monoclinic indium orthoniobate by HSE06+BSE → ground-state direct-exciton binding energy 0.540 eV, lowest bright exciton energy 4.465 eV, BSE refractive index at 589 nm 2.316
cubic TiNi₂Si in No. 225 by r2SCAN meta-GGA → cell volume per atom 12 Å3/atom
triclinic SO₂ (sulfur(IV) oxide) in No. 1 by WC → calculated direct gap Eg,dir 3.356 eV
orthorhombic Pd₈CuAu in No. 65 by WC (remark: doubtful: it includes the strain energy of another functional's geometry) → ΔE_mix vs. I4/mmm Pd₄Cu and I4/mmm Pd₄Au -1.163 meV atom⁻¹
hexagonal Cu₆AlGe in No. 187 by DFT-LDA → cell volume per atom 12 Å3/atom
rhombohedral ordered Hg₀.₂₅Cd₀.₇₅S₀.₅Se₀.₅ in No. 160 by r2SCAN+rVV10 → calculated energy gap 0.4 eV
cubic Be₂RuH₆ in No. 225 by r2SCAN+D3(BJ) → direction-averaged hole mass mh (harmonic mean) 0.440 m_e
tetragonal LaNi₂P₂ in No. 139, +2% biaxial strain in the (001) plane by GGA-PBEsol → room-temperature resistivity 29 micro-ohm cm; vs measured: unstrained LaNi2P2 (I4/mmm): resistivity 152 μΩ cm (polycrystal, 300 K, four-probe ac)
cubic BaPbGe₂O₆ in No. 225 by HSE06 hybrid DFT → cell volume per atom 12 Å3/atom
Ga4PAs2Sb in I-4 by r2SCAN meta-GGA (remark: without LO-TO splitting) → highest Γ-point phonon frequency 338 cm⁻¹
CsCl-type caesium bromide by GGA-PBEsol → cell volume per atom 38 Å3/atom
YAl2 in P6/mmm by r2SCAN meta-GGA (remark: without LO-TO splitting) → highest Γ-point phonon frequency 362 cm⁻¹
SrOs2O6 in P-31m by HSE06 hybrid DFT → ΔEf -1.3 eV atom⁻¹
trigonal Sn₃SSe₅ in No. 156 by r2SCAN+D3(BJ) → cell volume per atom 26 Å3/atom
orthorhombic Ag₂ScF₅ in No. 71, at 3 GPa by r2SCAN meta-GGA → lattice constant a 4.007 Å, b lattice parameter 5.556 Å, c-axis lattice parameter 9.877 Å, crystal density 5.373 g/cc, average distance from each atom to its closest neighbor 2.103 Å, shortest center-to-vertex distance in the F coordination polyhedron 1.994 Å
tetragonal NaMg₂GaO₄ in No. 121 by HSE06 hybrid DFT → calculated direct gap Eg,dir 4.860 eV
rhombohedral CaSb₂SnO₆ in No. 146 by r2SCAN meta-GGA (remark: doubtful) → lowest zone-center optical phonon frequency (negative if imaginary) 36.05 cm⁻¹, direction-averaged optical dielectric constant 3.765, zero-frequency electronic refractive index (directional average) 1.940, birefringence (ne − no) -0.059
YHfPt4Zn2 in P-6m2 by PET-OMat-S (machine-learned potential) → lowest zone-center optical phonon frequency (negative if imaginary) 54.63 cm⁻¹
2H-SiC in P63mc, +1.5% shear strain between [1-100] and [11-20] by r2SCAN+D4 → calculated energy gap 2.6 eV; vs measured: unstrained SiC (2H, P63mc): band gap 3.3 eV (298 K, indirect, approximate)
tetragonal Nb₄CuAl in No. 97 by r2SCAN meta-GGA → crystal density 7.663 g/cc, average distance from each atom to its closest neighbor 2.644 Å, lattice constant a 6.281 Å, c-axis lattice parameter 5.077 Å, average Al-site bond length (10 nearest neighbors) 2.665 Å
trigonal TlCdRhBr₆ in No. 149, on the lattice of TlCdRhCl6 by r2SCANh → calculated energy gap 2.2 eV
ZnB2GeO6 in R-3 by r2SCAN meta-GGA → cell volume per atom 9 Å3/atom
Ba4Cu in Pm-3m by r2SCAN meta-GGA (remark: without LO-TO splitting) → highest Γ-point phonon frequency 108 cm⁻¹
rhombohedral Gd₃GaO₆ in No. 146 by AM05+U+SOC (remark: doubtful: it includes the strain energy of another functional's geometry) → ΔE_mix vs. R3̄c Ga₂O₃ and R3̄c Gd₂O₃ 63.34 meV atom⁻¹